First-principles data

Crystal & Space group & Case & Functional & Formation energy [eV/atom] & lab value \\
\hline
Ti2GeO6 & Pnnm & - & r2SCAN & -2.8 & - \\
CsCl-type RuV & - & - & r2SCAN & -0.3 & - \\
NH4MgF3 & P-4m2 & - & rev-vdW-DF2 & -1.8 & - \\
Ag5Mn4Ga5CrTe15 & Cm & - & HSE06 & -0.5 & - \\
SrLa2O6 & C2/m & - & r2SCAN & -2.8 & - \\
MgNaRbSb & P4/nmm & - & r2SCAN & -0.5 & - \\
AcSeS & Pnma & - & r2SCAN & -2.1 & - \\
NaCl-type SnSe & - & - & HSEsol & -0.4 & SnSe (Pnma): formation enthalpy -88.6 kJ/mol \\
Sn2Ba3O6 & R3c & - & HSE06 & -2.2 & - \\
InMg2PSe2 & P3m1 & - & r2SCAN+rVV10 & -1.0 & - \\
Tc3Mo2Nb & P-3m1 & - & r2SCAN+rVV10 & -0.1 & - \\
stolzite (WPbO4) & - & - & r2SCANh & -2.0 & formation enthalpy -1.937 eV/atom (298 K, Kubaschewski's thermochemical tables) \\
SnYI & P4/nmm & - & r2SCAN & -1.0 & - \\
GaSc2KO5 & P63/mmc & - & HSE06 & -2.8 & - \\
Ti3CN & C2/m & - & r2SCAN & -1.3 & - \\
Ga9Cu37Si6 & P3 & - & r2SCAN & 0.0 & - \\
Ce3N4 & I-43d & nonmagnetic calculation & r2SCAN & -1.5 & - \\
GaCdAsS & R3m & - & HSE06 & -0.6 & - \\
ScAl2V8(BO3)11 & R32 & - & r2SCAN & -2.7 & - \\
Bi4PbSe & P3m1 & - & r2SCAN+rVV10 & -0.2 & - \\
ScTi2Co2Sb3 & Pmn21 & - & r2SCAN+rVV10 & -0.7 & - \\
NbTi2B6 & P6/mmm & - & r2SCAN & -1.0 & - \\
Sn2In11Mg2Y3N18 & P3 & - & r2SCAN & -0.5 & - \\
Al2C & R-3m & - & r2SCAN+D4 & 0.1 & - \\